With r2SCAN+rVV10, we obtain for ZrHfSe2Te2 [P2/m] a bulk modulus K of 29 GPa.

Calculations on InGa3Al2As2Sb4 [P1] (ordered P1 structure with 43% unlike-atom pairs) with DFT-HSE06 yield a formation enthalpy of -0.31 eV per atom.

With DFT-r2SCAN, we obtain for B31 RhGe a formation enthalpy of -0.56 eV per atom. Experiment gives it a formation enthalpy of -110 kJ/mol, or -0.59 eV per atom (by direct synthesis calorimetry).

Calculations on TiVPtS6 [Cm] (biaxially strained by -2% in the (010) plane) with BEEF-vdW yield a total magnetic moment per atom of 0.11 μB/atom.

With MACE-MPA-0+D3(BJ) (machine-learned potential), we obtain for Sb4TeSe3Cl4 [P3m1] (biaxially strained by -0.8% in the (0001) plane) an energy relative to the unstrained structure of 0.707 meV per atom and a mean in-plane stress σ_∥ (positive = tensile) of -0.475 GPa.

Calculations on Ge2Se3 [C2/c] with DFT-PBEsol yield an average Ge-site bond length (6 nearest neighbors) of 2.846 Å.

Calculations on RuPd4CoSi3 [Amm2] with HISS yield an electronic density of states near the Fermi level (within about 0.2 eV) of 0.338 states/eV per atom.

With MS-PBEl, we obtain for PtSn4 [Ccce] (+0.5% uniaxial strain along [100]) an electronic density of states near the Fermi level (within about 0.2 eV) of 0.310 states/eV per atom.

Calculations on Ca6Sc2O [Fm-3m] with DFT-PBEsol yield a bulk modulus K of 29 GPa.

Calculations on HfSi2O6 [C222] (at 5 GPa) with DFT-PBEsol yield a volume of 16.2 Å3/atom.

With SOGGA11, we obtain for Cd6S2SeTe3 [P3m1] (biaxially strained by -0.8% in the (10-10) plane) a volume of 33.4 Å3/atom.

With HSE06+D3, we obtain for O1-NiO2 [P-3m1] (+3% [0001] uniaxial strain, lateral dimensions fixed) a calculated smallest direct gap of 2.936 eV.